Calculated properties

With PBE, we obtain for BaSr2Sn3O9 [P-3m1] a volume of 14 Å³/atom.

Calculations on FeCoB2 [P21/m] with MACE-MPA-0 (machine-learned potential) yield a volume of 8 Å³/atom.

Calculations on MnCo intermetallic [R-3m] (under uniaxial strain of -1% in the [11-20] direction) with MEAM (force field) yield a volume of 11 Å³/atom.

With PET-MAD-S 1.6 (machine-learned potential), we obtain for ZnLiAl intermetallic [P4mm] a volume of 17 Å³/atom.

Calculations on InAlAsSb [Pmm2] with PET-OMAD-S (machine-learned potential) yield a volume of 28 Å³/atom.

With GFN1-xTB (tight binding), we obtain for the aluminum gallium arsenide AlGa2As3 [Imm2] a volume of 23 Å³/atom.

Calculations on the strontium copper nitride SrCu2N2 [P2/m] (+1.5% equibiaxial strain in (010)) with PBE yield a volume of 15 Å³/atom.

Calculations on the lead chromium oxide Pb2CrO4 [I4_1/acd] with PBE+U yield a volume of 14 Å³/atom.

Calculations on Al2PAs [P3m1] with SevenNet-0 (machine-learned potential) yield a volume of 22 Å³/atom.

Calculations on the cobalt nickel silicide Co2NiSi6 [Immm] (P = 5 GPa) with GFN1-xTB (tight binding) yield a volume of 14 Å³/atom.

With r2SCAN+rVV10, we obtain for WSn3STe7 [Pm] a volume of 30 Å³/atom.

With PBEsol, we obtain for the indium gallium aluminum sulfide In2GaAlS6 [R3] (R3 ordering, 75% unlike pairs) a volume of 20 Å³/atom.

With RPBE, we obtain for L12 NbRh3 (P = 7.5 GPa) a volume of 15 Å³/atom. As measured, NbRh3 (Pm-3m) at ambient pressure has a volume of 14.43 Å³/atom (diffraction).

With PBE, we obtain for LaYAl2O6 [R32] a volume of 11 Å³/atom.

Calculations on Mg3SeTe2 [Imm2] with PBEsol yield a volume of 31 Å³/atom.

With GFN1-xTB (tight binding), we obtain for the aluminum gallium arsenide AlGaAs2 [Pm] a volume of 23 Å³/atom.

With PBEsol, we obtain for the copper scandium aluminum oxide Cu2ScAlO4 [P-3m1] a volume of 11 Å³/atom.

Calculations on the hafnium titanium oxide HfTi3O8 [Cm] (-2.4% equibiaxial strain in (001)) with PET-MAD-S 1.6+D3(BJ) (machine-learned potential) yield a volume of 12 Å³/atom.

With SevenNet-l3i5 (machine-learned potential), we obtain for the tantalum selenide Ta2Se5 [Cmmm] (P = 0.5 GPa) a volume of 28 Å³/atom.

Calculations on TaNbCo4 intermetallic [R-3m] (spin polarization neglected) with PBEsol yield a volume of 12 Å³/atom.

Calculations on the lanthanum titanium yttrium oxide LaTiY2O6 [P3m1] with SevenNet-l3i5 (machine-learned potential) yield a volume of 14 Å³/atom.

Calculations on CsCl-type LaZn [Pm-3m] with RPBE yield a volume of 28 Å³/atom. Experiment gives LaZn (Pm-3m) a volume of 26.37 Å³/atom (diffraction).

With PBE+D3(BJ), we obtain for Ga2SeS [P3m1] a volume of 23 Å³/atom.

With PET-OMat-S (machine-learned potential), we obtain for BaZrO2Cl2 [P4mm] (P = 4 GPa) a volume of 18 Å³/atom.